We ran HSE06 hybrid DFT on the silver copper sulfide Ag₃CuS₂ (I4₁/a) (-1.6% isotropic strain within the (001) plane) (remark: doubtful) and found that its optical constant k at λ = 589 nm is 0.162.
We ran HSE06+D3 on C10H22 (P-1) (at 2 GPa) and found that its atomic volume is 7 Å³/atom. When C10H22 (P-1) at ambient pressure is measured, the volume is 7.93 Å³/atom (150 K, diffraction).
We ran r2SCAN meta-GGA on Y5ScRh3Pd3 (Imm2) and found that its lattice parameter a is 4.846 angstrom, its unit-cell parameter b is 14.59 angstrom, its unit cell dimension c is 6.817 angstrom, its density is 7.702 g/cc and its mean nearest-neighbour (NN) spacing is 2.909 angstrom.
We ran PET-OMat-S (machine-learned potential) on the cobalt nickel silicide Co₂NiSi₂ (P3m1) and found that its ΔEf is -0.1 eV per atom.
We ran PBEsol+DMFT on Co3Ni4 (I4/mmm) (+0.8% uniaxial strain along [001]) and found that its long-time d-shell moment in the paramagnet (maximum over sites) is 1.035 μ_B, its largest instantaneous d-electron local moment is 1.657 μ_B and its ratio of the quasiparticle effective mass to the band mass is 2.321.
We ran r2SCAN meta-GGA on magnesium orthovanadate (Mg₃V₂O₈) (Cmce) and found that its lattice parameter a is 6.022 angstrom, its unit-cell parameter b is 11.44 angstrom, its unit cell dimension c is 8.286 angstrom, its density is 3.525 g/cc and its mean nearest-neighbour (NN) spacing is 1.791 angstrom. Experimentally, Mg3V2O8 (Cmce) has a = 6.061, b = 11.44, c = 8.312 Å (powder XRD, on the paper's own axes) and a density of 3.473 g/cm³ (orthorhombic, calculated from X-ray cell).
We ran DFT-LDA on K2NiF4-type dicalcium germanate (+1.5% isotropic strain within the (100) plane) and found that its theoretical energy gap is 3.1 eV.
We ran HSE06+D3(BJ) on C₄H₄BI₃N₂ (P1̄) and found that its theoretical energy gap is 2.5 eV.
When the chromium iron zinc nitride CrFe₂ZnN (P4/mmm) is calculated with SevenNet-0 (machine-learned potential), the ΔEf is -0.2 eV per atom.
When the tantalum niobium germanide Ta₂NbGe₂ (P4/mbm) is calculated with DFT (PBEsol) (remark: without LO-TO splitting), the highest phonon wavenumber at q = 0 (without LO–TO splitting) is 290 cm-1.
When the Cu-Pt-Ni-Al compound CuPtNi₂Al₂ (Amm2) (uniaxial strain ∥ [001]: -0.8%) is calculated with r2SCAN meta-GGA, the atomic volume is 12 Å³/atom.
When C₁₆H₁₂O₂Se₉ (P1̄) (with the lattice vectors of C₁₆H₁₂O₂S₉) is calculated with DFT-LDA, the theoretical minimum direct energy gap is 0.814 eV.